Calculated properties

## Pb₂Pd₃S₂ in C2/c
r²SCAN results
average volume per atom: 20.8 A^3/atom

## F₄KMo in Immm
r²SCAN results
average volume per atom: 16.3 A^3/atom

## C₂MoW in P-6m2
r²SCAN results
average volume per atom: 10.4 A^3/atom

## V2CrRuP4 in Cmce
r²SCAN results
average volume per atom: 13.8 A^3/atom

## sodium tetrathiotantalate (Na₃TaS₄) in I-43m
r2SCAN+rVV10 results
average volume per atom: 22.3 A^3/atom

## LiNbO₆Y₂ in P2₁/c
r²SCAN results
average volume per atom: 11.8 A^3/atom

## AgIrO₈P₂ in P-1
HSE06 results
average volume per atom: 12.3 A^3/atom

## Cs2CuInCl6 in P4/mmm
r2SCAN+rVV10 results
average volume per atom: 26.4 A^3/atom

## O₃SnTi in R-3
PBE results
average volume per atom: 18.1 A^3/atom

## tetragonal BiOCl in P4/nmm
optB86b-vdW results
average volume per atom: 18.8 A^3/atom
expt.: volume 18.52 Å³/atom (diffraction)

## nickel rhodite (NiRh₂O₄) in Imma
r²SCAN results
average volume per atom: 10.9 A^3/atom

## Pt2IrTe4 in R-3m
r2SCAN+rVV10 results
average volume per atom: 23.4 A^3/atom

## BaCoFe₃O₇ in P1
r2SCAN+U results
average volume per atom: 13.2 A^3/atom

## Mn₄S₅Zn in P3m1
r2SCAN+rVV10 results
average volume per atom: 20.7 A^3/atom

## NTeU in P4/nmm
r2SCAN+rVV10 results
average volume per atom: 20.4 A^3/atom
expt.: volume 19.16 Å³/atom (diffraction)

## Cl₂SSe₄ in P1
r2SCAN+rVV10 results
average volume per atom: 27.2 A^3/atom

## CoF₄Mn in Cm
r2SCAN+U results
average volume per atom: 11.6 A^3/atom

## RbAgO2 in Cmcm
r²SCAN results
average volume per atom: 21.2 A^3/atom

## Ra3AgO4 in Pmmm
r²SCAN results
average volume per atom: 20.6 A^3/atom

## CuSSe in P2₁3
r2SCAN+rVV10 results
average volume per atom: 17.4 A^3/atom

## Ge₃KNi₅ in Cmcm
r²SCAN results
average volume per atom: 15.1 A^3/atom

## monoclinic gallium oxide
r2SCAN+rVV10 results
average volume per atom: 10.4 A^3/atom
expt.: volume 10.44 Å³/atom (273 K, diffraction)

## orthorhombic lanthanum tantalate
HSE06 results
average volume per atom: 13.7 A^3/atom
expt.: volume 13.72 Å³/atom (diffraction)

## Ge₄La₄Pt₃ in Cm
r²SCAN results
average volume per atom: 24.7 A^3/atom